First-principles data

crystal  symmetry  system  experiment  method  remark  result
Hf2Zr2NbN5  R3m  neutral N vacancy (next to 3 Nb and 3 Zr), 40-atom cell  -  DFT-PBE  -  DOS near EF (about ±0.4 eV) 0.345 states/eV per atom
LiAg  P4/mmm  -  LiAg (Pm-3m): volume = 15.90 Å³/atom (diffraction)  LAK  -  atomic volume 17.2 A^3/atom
ordered Hf₀.₂₅Ti₀.₇₅O₂  Immm  -  -  DFT-PBEsol  -  a-axis length 6.023 Å; b-axis length 6.551 Å; c-axis length 6.598 Å
NiIn₂  I4/mcm  Ni-site Co, substitution level 1/8  -  DFT-PBEsol  -  a-axis length 6.343 Å; c-axis length 5.384 Å; mean dopant-site bond length (CN = 10) 2.691 Å; volumetric strain based on volume per atom -0.112 %
CrCoCu  Imm2  -  -  DFT-PBEsol  -  formation energy 0.17 eV/atom
anatase-type SnO₂  I4₁/amd  Sn-site Ti, substitution level 1/10  -  revTPSS  doubtful: it includes the strain energy of another functional's geometry  substitutional energy -3.56 eV
NaLaCd4P4  P2/m  -  -  SevenNet-0 (machine-learned potential)  -  min. optical phonon freq. at Γ (imag. as negative) 50.90 cm-1
Hf₅ZrN₆  P2/m  -  -  vdW-DF2  -  DOS near EF (about ±0.4 eV) 0.294 states/eV per atom
Cs₂HF(112̄0) surface  R3̄m  slab thickness = 8.8 Å  -  PBEsol+D3(BJ)  doubtful: it includes the strain energy of another functional's geometry  surface energy per unit area 0.33 J m⁻²
Ti2HgSn  Pmmm  (110) surface, 9.7 Å film  -  DFT-PBEsol  -  surface energy per unit area 1.22 J m⁻²
ordered FeSe₀.₅Te₀.₅(112̄0) surface  P6̄m2  slab thickness = 4.0 Å  -  DFT-PBE  -  surface energy per unit area 0.26 J m⁻²
Ag2As2S3TeSe2  Cm  -  -  DFT-PBEsol  -  atomic volume 22.9 A^3/atom